r2SCAN+rVV10 predicts that ScI2Cl (Immm) has an atomic volume of 34.2 Å3/atom.
r2SCAN+rVV10 predicts that Ag3Na3Sb2 (R-3m) has an atomic volume of 25.3 Å3/atom.
r2SCAN+rVV10 gives BiLaOS2 (P2_1/m) an atomic volume of 22.9 Å3/atom.
r²SCAN predicts that Al3Ca2Si (P-6m2) has an atomic volume of 23.9 Å3/atom.
r2SCAN+rVV10 gives Rh2CaSi2 (I4/mmm) an atomic volume of 16.5 Å3/atom.
r²SCAN predicts that ThTiGe3 (P63/mmc) has an atomic volume of 19.8 Å3/atom.
r²SCAN gives ZrP3 (Pnma) an atomic volume of 16.8 Å3/atom.
r2SCAN+rVV10 gives Bi2ICl (C2/m) an atomic volume of 35.8 Å3/atom.
r2SCAN+rVV10 predicts that Cs3Rb(O2)2 (Pmm2) has an atomic volume of 24.5 Å3/atom.
When Cu4BaAs2 (R-3m) is measured, the volume is 18.09 Å³/atom (diffraction). r2SCAN+rVV10 gives Cu4BaAs2 (R-3m) an atomic volume of 17.6 Å3/atom.
r²SCAN gives Au2Na2Rb2Te5 (Imm2) an atomic volume of 33.0 Å3/atom.
Measurements on Pd2BiLiO4 (P4/nmm) find a volume of 13.00 Å³/atom (diffraction). r²SCAN predicts that Pd2BiLiO4 (P4/nmm) has an atomic volume of 13.0 Å3/atom.